Crystal  Space group  System  observed  Method  Remark  Theoretical energy band gap [eV]
GeSiO₄  I4̄, #82  biaxially strained by -1.2% in the (110) plane  -  PBEsol  -  4.75
Zn₄Ga₂O₇  P6₃/mmc, #194  -  -  vdW-DF  -  1.38
MgZnO₂  P4̄m2, #115  -  Mg0.5Zn0.5O (alloy): band gap = 4.5 eV (film)  GW (G₀W₀@PBE)  -  3.59
PtPdSi₂  Pmn2₁, #31  [100] axis strained uniaxially by -1.2%  -  r2SCAN  -  0.00
YInN2  C2/m  -  -  HSE06@PBE  -  1.45
BaCuGaH₆  F4̄3m, #216  -  -  revTPSS  -  0.00
YLuH₆O₆  P6̄, #174  -  -  HSE06  -  5.64
HfZr₃S₈  Amm2, #38  -  -  HSE06@PBE  -  1.90
Hg₄SSeTe₂  P4̄2m, #111  -  -  r2SCAN0  doubtful: the run may have ended in a false, metastable or unconverged electronic or spin state  0.52
Mg3PAs  Cmme  -3% biaxial strain in the (100) plane  -  GW (G₀W₀@PBE)  -  1.29
GeSi₅N₈  R3̄m, #166  pressure: 6 GPa  -  GFN1-xTB (tight binding)  -  2.32
Rb₄TiPtCl₁₂  P3̄m1, #164  -  -  HSE06  -  3.26
beta-Mn2V2O7  C2/m  +2% biaxial strain in the (100) plane  unstrained Mn2V2O7 (beta, monoclinic thortveitite-like, C2/m): band gap = 1.75 eV (powder, UV-vis diffuse reflectance)  PBE  doubtful: the gap is so narrow that the bands may be crossed or inverted  0.14
Pb₃HfZr₂O₉  Cmmm, #65  -  -  PBE0  -  4.22
CrO₂  Pnma, #62  ferromagnetic (010) sheets with alternating magnetization  -  PBEsol  -  0.00
ZnGePAs  P3m1, #156  -  -  HSE06  -  0.00